monoclinic InN<sub>2</sub>Sc (space group C2/c, no. 15), neutral native N interstitial, 32-atom cell, from the pure elements by r²SCAN → formation energy 3.72 eV
hexagonal C<sub>2</sub>InSZr<sub>4</sub> (space group P-6m2, no. 187), (11-20) surface plane, 8.4 Å film by r²SCAN → surface energy 2.19 J/m2
AuGaTe2 (space group I-42d), Hg substituting for Ga, 1 in 8 by HSE → calculated gap between filled and empty levels 0.000 eV
β-selenious anhydride, As at the Se position (site 1 of 2), 1 in 8 by r²SCAN+rVV10 → net spin moment of the cell 1 μB, largest spin moment on one atom 0.247 μB
tetragonal IrSiSr (space group P4/nmm, no. 129), neutral Sr monovacancy, 24-atom cell, from the pure elements by r²SCAN → formation energy 2.56 eV
monoclinic Be<sub>4</sub>Hg<sub>2</sub>Se<sub>3</sub>Te<sub>5</sub>Zn<sub>2</sub> (space group Cm, no. 8) by HSE → calculated band gap 1.41 eV
majindeite (Mg<sub>2</sub>Mo<sub>3</sub>O<sub>8</sub>), W at the Mo position, 1 in 6 by GGA-PBEsol (remark: doubtful: this method may have relaxed the cell to another structure than the given one) → density of states within about 0.4 eV of the Fermi level 0.080 states/eV per atom
trigonal CaO<sub>6</sub>PdSe (space group P312, no. 149), (11-20) surface plane, 7.5 Å film by r²SCAN → ionization potential 6.53 eV
hexagonal AgAs<sub>2</sub>AuCa<sub>2</sub> (space group P-6m2, no. 187), (11-20) surface plane, 6.6 Å film by r²SCAN → ionization potential 4.44 eV
rhombohedral carborundum (SiC) (space group R3m, no. 160), atomically thin sheet, 3 layers by r²SCAN+rVV10 → calculated band gap 1.86 eV [expt.: bulk SiC (4H, P63mc): band gap = 3.25 eV (298 K)]
monoclinic Cd<sub>2</sub>HgMgS<sub>4</sub> (space group Pm, no. 6), neutral Hg monovacancy, 32-atom cell by GGA-PBEsol (remark: doubtful: the moment doesn't fit the electron count, so bands are partly filled on this k-mesh) → net spin moment of the cell 0.906 μB, largest spin moment on one atom 0.131 μB
tetragonal CoRhZr<sub>4</sub> (space group I422, no. 97) by r²SCAN → lattice constant a 6.408 Å, lattice constant c 5.601 Å
TiCu5In2 (space group P4/mmm), neutral Cu vacancy (8-fold site), 32-atom cell by optPBE-vdW → density of states within about 0.4 eV of the Fermi level 0.450 states/eV per atom
trigonal Hg<sub>3</sub>S<sub>7</sub>SeZn<sub>5</sub> (space group P3m1, no. 156) by r²SCAN+D3(BJ)-ATM → calculated widest gap near the Fermi level 0.753 eV, calculated gap between filled and empty levels 0.753 eV
orthorhombic GeKRbZn (space group Amm2, no. 38) by SevenNet-0+D3(BJ) (machine-learned potential) → bulk modulus 14 GPa
rhombohedral LaSeSrTe (space group R3m, no. 160), (11-20) surface plane, 8.8 Å film by HSE (remark: doubtful: it includes the strain energy of another functional's geometry) → surface energy 0.72 J/m2
orthorhombic strontium yttrate (SrY<sub>2</sub>O<sub>4</sub>) (space group Cmcm, no. 63), Na at the Sr position, 25% Na by GGA-PBEsol → calculated widest gap near the Fermi level 3.181 eV, calculated gap between filled and empty levels 0.000 eV [expt.: undoped SrY2O4 (Pnma): band gap = 6.1 eV (vacuum-ultraviolet reflectance)]
CdHg3Te4 (space group P-4m2), Al substituting for Hg (site 2 of 2), 1 in 12 by GGA-PBEsol → substitution energy -0.03 eV
rhombohedral C<sub>5</sub>CrTi<sub>3</sub>Zr (space group R3m, no. 160), neutral Zr monovacancy, 40-atom cell, from the pure elements by HSE (remark: doubtful: it includes the strain energy of another functional's geometry) → formation energy 7.26 eV
rhombohedral Ba<sub>6</sub>Mo<sub>3</sub>O<sub>18</sub>W (space group R3, no. 146) by PET-OMAD-S (machine-learned potential) → volume 14.4 Å³/atom
tetragonal Ba<sub>2</sub>CuN<sub>2</sub> (space group I4/mmm, no. 139), neutral O interstitial, 25-atom cell, from the pure elements by HSE (remark: doubtful: it includes the strain energy of another functional's geometry) → formation energy -1.63 eV
AgInS<sub>3</sub>Ti, (010)-cut slab, about 8 Å thick (on the ordered crystal's own axes), with Li for the outermost In by HISS (remark: doubtful: this k-mesh is coarse for a metal) → ionization potential 5.11 eV
orthorhombic AlAsInSb (space group Pmn2<sub>1</sub>, no. 31), (100) surface plane, 19.5 Å film by GGA-PBEsol → surface energy 0.52 J/m2
cubic AgGaLaSc (space group F-43m, no. 216), (110) surface plane, 7.6 Å film by HISS → calculated band gap 0.00 eV
Ni3C (space group R-3c), Si substituting for C, 1 in 8 by SCAN+rVV10 → density of states within about 0.4 eV of the Fermi level 0.574 states/eV per atom
tetragonal Co<sub>3</sub>Pd (space group I4/mmm, no. 139) by PET-OMat-S (machine-learned potential) → bulk modulus 158 GPa
In4AlN3P2 (space group R3m) by HSE → density of states within about 0.2 eV of the Fermi level 0.056 states/eV per atom
monoclinic CoFeNi<sub>3</sub>Pt<sub>5</sub> (space group Cm, no. 8) by GGA-PBEsol → magnetic moment 0.88 μB/atom
MnIrCoGe (space group F-43m), Sn substituting for Ge, 12.5% Sn by r²SCAN → density of states within about 0.4 eV of the Fermi level 0.254 states/eV per atom, net spin moment of the cell 40.09 μB, largest spin moment on one atom 3.542 μB
hexagonal Ni<sub>2</sub>PtZn<sub>3</sub>Zr<sub>3</sub> (space group P-62m, no. 189) by r²SCAN+rVV10 → volume 15.9 Å³/atom
Ag11CuSn3Sb (space group Pmm2), neutral Ag vacancy (site 6 of 6), 32-atom cell by DFT-LDA → density of states within about 0.4 eV of the Fermi level 0.284 states/eV per atom
tetragonal CGe<sub>13</sub> (space group I-4m2, no. 119), neutral Ge monovacancy (site 2 of 7), 28-atom cell, C-rich by rev-vdW-DF2 (remark: doubtful: it includes the strain energy of another functional's geometry) → formation energy 1.74 eV